Calculated properties

compound, space group, case, method, remark, result, experiment
ordered GaTe₀.₂₅Se₀.₂₅S₀.₅, P3m1, superlattice with a 2 + 2 repeat, GLLB-SC, -, average electron effective mass 0.21 m_e, -
CGaScY₂, P4/mmm, -, RPA@r²SCAN, doubtful: it includes the strain energy of another functional's geometry, formation enthalpy -0.65 eV atom⁻¹, -
MgLaCu2, P63/mmc, -, DFT-PBEsol, -, density of electronic states g(E) within roughly 0.4 eV on either side of the Fermi level 0.690 states/eV per atom, -
Al₂CIr₂Ni₄, P4/mmm, -, SCAN+rVV10, -, reflectance at 589 nm 57.56 %; RI at 589 nm 2.692; extinction coefficient at 589 nm 3.427; RI at 193 nm 2.087; extinction coefficient at 193 nm 1.659, -
ordered AlGaSe₁.₅S₀.₅Te, Pm, superlattice with a 2 + 2 repeat, DFT-PBEsol, -, orientationally averaged effective hole mass (harmonic average) 0.467 m_e, -
C₃N₆ScY, Cm, superlattice with a 1 + 1 repeat, DFT-r2SCAN, -, formation enthalpy -0.93 eV atom⁻¹, -
HfZrGe2Se8, I-4, -, DFT-PBEsol, -, formation enthalpy -0.65 eV atom⁻¹, -
ScNbN2, R3m, -, DFT-r2SCAN, -, formation enthalpy -1.78 eV atom⁻¹, -
Al₂NbTi, P4/mmm, superlattice with a 2 + 2 repeat, DFT-HSE06, -, calculated Eg 0.00 eV, -
HfZrCuAgSn4, Pmm2, 1 + 1 superlattice, DFT-r2SCAN, -, formation enthalpy -0.23 eV atom⁻¹, -
AmI₆La, P-6, superlattice with a 1 + 1 repeat, DFT-HSE06, doubtful, calculated Eg 0.65 eV, -
Al₂InSb₄Sc, P3m1, superlattice with a 2 + 2 repeat, DFT-r2SCAN, -, calculated density 5.005 g/cc; mean distance to the closest neighbouring atom 2.707 Å; length of lattice vector a 4.302 Å; c-axis lattice parameter 29.01 Å; avg. distance from Sc to its 6 NNs 3.034 Å; avg. distance from In to its 6 NNs 3.084 Å, -
VSb, P6/mmm, -, DFT-r2SCAN, -, density of electronic states g(E) within roughly 0.4 eV on either side of the Fermi level 0.768 states/eV per atom, -
HSe₂V, -, "two-dimensional crystal, 2L, θ = 180°, Se atop Se", DFT-r2SCAN, -, EA 4.38 eV, -
A15 Cr3Pt, Pm-3n, -, SevenNet-0 (machine-learned potential), -, average volume per atom 12.8 Å³/atom, volume = 13.08 Å³/atom (diffraction)
AlRe₂V₂W, Imm2, superlattice with a 1 + 1 repeat, MACE-MPA-0 (machine-learned potential), -, K0 261 GPa, -
N₄OsRu, P2/m, superlattice with a 1 + 1 repeat, MS-B86bl, -, average volume per atom 9.1 Å³/atom, -
CdSb₂Zn₂, P-3m1, -, DFT-r2SCAN, -, formation enthalpy -0.03 eV atom⁻¹, -
FeCl2, -, "sheet, two layers, parallel, Cl over Fe", r²SCAN+rVV10, -, density of electronic states g(E) within roughly 0.2 eV on either side of the Fermi level 0.721 states/eV per atom; spin polarization P close to the Fermi level -100 %; largest on-site spin moment 3.610 μ_B; bilayer E_bind per unit area 0.213 J/m^2, -
Ba₂Cu₃MgSb₄, P-4m2, -, DFT-r2SCAN, -, density of electronic states g(E) within roughly 0.4 eV on either side of the Fermi level 0.160 states/eV per atom, -
Ti2Fe4AlGa, P4/mmm, 1 + 1 superlattice, DFT-r2SCAN, -, magnetic moment 0.17 μB/atom, -
MnTa₅, Cmmm, -, DFT-PBEsol, -, average volume per atom 16.5 Å³/atom, -
NaRhSe2, R-3m, -, LAK, -, average electron effective mass 0.33 m_e, -
ordered Mg₀.₅Zn₀.₅S, P3m1, superlattice with a 1 + 1 repeat, DFT-PBEsol, -, average volume per atom 20.9 Å³/atom, -
AgHf₂MgPd₂Zr₂, P4mm, superlattice with a 1 + 1 repeat, DFT-r2SCAN, -, formation enthalpy -0.42 eV atom⁻¹, -
ordered Hg₀.₇₅Zn₀.₂₅Se₀.₅Te₀.₅, P3m1, -, DFT-r2SCAN, -, formation enthalpy -0.30 eV atom⁻¹, -
Cu2AlB2, Cmmm, -, DFT-r2SCAN, -, density of electronic states g(E) within roughly 0.4 eV on either side of the Fermi level 0.282 states/eV per atom, -
BaCaPt4Bi2Sb2, Pm, 1 + 1 superlattice, DFT-r2SCAN, -, formation enthalpy -0.75 eV atom⁻¹, -
AlGaNi₃Ta, Pmmm, superlattice with a 2 + 2 repeat, DFT-r2SCAN, -, avg. distance from Ga to its 8 NNs 2.468 Å, -
MnFeB, P4/mbm, 1 + 1 superlattice, PBEsol+SOC, -, density of electronic states g(E) within roughly 0.4 eV on either side of the Fermi level 1.011 states/eV per atom; largest on-site spin moment 1.160 μ_B; maximum on-site orbital magnetic moment (absolute value) 0.024 μ_B, -
ordered Zr₀.₅Ti₀.₅PtNiCd, P-4m2, superlattice with a 1 + 1 repeat, MACE-MPA-0 (machine-learned potential), -, Voigt–Reuss–Hill shear modulus 46.80 GPa; VRH Young's modulus 127.2 GPa; Poisson's ratio (Hill) 0.359; longitudinal sound velocity vl (polycrystalline) 4.366 km/s; vt (polycrystal) 2.047 km/s; Debye temperature from elastic constants 271.2 K, -
Co₄IrNi, C2, -, DFT-PBEsol, -, formation enthalpy 0.03 eV atom⁻¹, -